According to r2SCAN, NbO5Ta (space group No. 6) ((001) in-plane biaxial strain of +2%) (remark: doubtful) has a mean electron mass of 0.47 m_e.
At the SevenNet-l3i5 (machine-learned potential) level, CoNi6Pt (space group No. 166) shows a volume of 11 Å³/atom.
According to revPBE, AlGa3 (space group No. 187) has a calculated band gap of 0.0 eV.
According to optB88-vdW, α-tin (remark: doubtful) has a density of states within about 0.2 eV of the Fermi level of 0.085 states/eV per atom.
According to PET-MAD-S 1.6 (machine-learned potential), Nb4P5Ta (space group No. 187) ((0001) in-plane biaxial strain of -2%) has a volume of 16 Å³/atom.
At the PET-OMat-S (machine-learned potential) level, CaMoO6Sr2 (space group No. 225) (external pressure of 1.5 GPa) (remark: without LO-TO splitting) shows a top optical phonon of 816 cm-1.
According to PBE, Al2LaLuO6 (space group No. 164) has a volume of 13 Å³/atom.
According to PBE, O2PbSTi (space group No. 99) (external pressure of 10 GPa) has a lowest optical phonon at the zone centre (negative if imaginary) of 115.0 cm⁻¹.
At the PBE level, a nanosheet of lead(II) selenide (remark: without LO-TO splitting) shows a top optical phonon of 187 cm-1.
According to PBE, Si8Ti3VZr4 (space group No. 6) has an energy of formation of -0.8 eV/atom.
At the PBE level, CaAl2Si2 (space group P-3m1) shows a volume of 21 Å³/atom. Measurements on it find a volume of 21.11 Å³/atom (diffraction).
According to r2SCAN+rVV10, Cr3Fe3Ge2 (space group No. 38) (remark: doubtful) has a density of states within about 0.2 eV of the Fermi level of 0.620 states/eV per atom, a spin polarisation near the Fermi level of 8.66 % and a largest spin moment on one atom of 2.456 μB.
According to PBE+D3(BJ), NbS3TeW (space group No. 156) (remark: doubtful) has a density of states within about 0.2 eV of the Fermi level of 0.864 states/eV per atom.
At the PBEsol level, Ba2CaS6W (space group No. 87) ((001) in-plane biaxial strain of -1%) (remark: doubtful: the gap is so narrow that the bands may be inverted) shows a hole mass (harmonic mean over directions) of 0.325 m_e.
According to PBEsol, Sr2GaSbO6 (space group Fm-3m) has a volume of 12 Å³/atom.
At the HSE06@PBE level, PbBeS2 (space group P3m1) shows a calculated band gap of 1.4 eV.
According to PBE+U, Ca2FeNbO6 (space group No. 11) has a net moment of 0.0 μB/atom.
At the r2SCAN level, a sheet of Ga2SeS (-0.5% biaxial strain in its plane) shows a mean electron mass of 0.50 m_e.
According to AM05, Sn2Ti2Zn2Zr (space group No. 69) ((010) in-plane biaxial strain of -3%) (remark: doubtful: the average over energy may be far from the value at the Fermi level itself, and can even change the other way) has a density of states within about 0.2 eV of the Fermi level of 0.701 states/eV per atom.
At the PET-OMat-S+D3(BJ) (machine-learned potential) level, PbCdI4 (space group P3m1) shows a shear modulus (Hill average) of 7.03 GPa, a Young's modulus (Hill average) of 18.18 GPa, an elastic constant C11 of 28.38 GPa, an elastic constant C12 of 11.88 GPa, an elastic constant C13 of 8.13 GPa and an elastic constant C33 of 20.86 GPa.
According to PBE0, magnesium germanium nitride (space group No. 156) has a calculated smallest direct gap of 2.155 eV. As measured, MgGeN2 (Pna21) has a band gap of 4.28 eV (film, optical transmittance).
At the r2SCAN level, hexagonal tungstic oxide (space group No. 191) (remark: doubtful) shows an energy relative to the Pbca structure of 35.00 meV/atom.
According to PBE, O6PbSrTi2 (space group No. 123) ((001) in-plane biaxial strain of +2%) has an energy relative to the unstrained cell of 9.373 meV/atom and a mean in-plane stress, positive in tension of 5.885 GPa.
At the PBE level, AsGaPTl (space group No. 119) shows a calculated band gap of 0.0 eV.
At the PET-OMat-S (machine-learned potential) level, HfMn3Fe3Ge6 (space group P2) (+2% uniaxial strain along [100]) shows a volume of 14 Å³/atom.
According to r2SCAN, C3W2Zr2 (space group No. 160) ((0001) in-plane biaxial strain of +0.5%) has a density of states within about 0.2 eV of the Fermi level of 0.429 states/eV per atom, an energy relative to the unstrained cell of 0.941 meV/atom and a mean in-plane stress, positive in tension of 2.239 GPa.
According to PBE+D3(BJ), trigonal selenium ((0001) in-plane biaxial strain of -1%) has a lattice constant a of 4.020 Å, a lattice constant c of 5.163 Å, a density of 5.444 g/cm³, a mean distance to the nearest neighbour of 2.450 Å, a shortest distance from Se to its first shell of neighbours of 2.450 Å and a longest distance from Se to its first shell of neighbours of 2.450 Å. When unstrained Se (hexagonal A8, P3121) is measured, a = 4.366, c = 4.954 Å. When unstrained Se (hexagonal, P3121) is measured, the density is 4.8 g/cm³ (300 K).
At the MACE-MPA-0 (machine-learned potential) level, double perovskite strontium copper tellurate ((001) in-plane biaxial strain of +1.6%) shows a volume of 13 Å³/atom. In experiments on unstrained Sr2CuTeO6 (I4/m), the volume is 12.49 Å³/atom (diffraction).
According to MEAM (force field), Co3Mn (space group No. 221) has a shear modulus (Hill average) of 73.25 GPa, a Young's modulus (Hill average) of 194.7 GPa, an elastic constant C11 of 260.2 GPa, an elastic constant C12 of 154.9 GPa, an elastic constant C44 of 91.41 GPa and a Poisson's ratio (Hill average) of 0.329.
At the PBEsol level, Sr3Zr2TiO9 (space group Cmmm) shows a bulk modulus of 164 GPa.
According to PET-OMat-S (machine-learned potential), Au3In (space group Fm-3m) has a volume of 19 Å³/atom. Measurements on Au3In (Pmmn) find a volume of 17.98 Å³/atom (diffraction).
According to PBEsol, PtPbSTe (space group R3m) has a volume of 24 Å³/atom.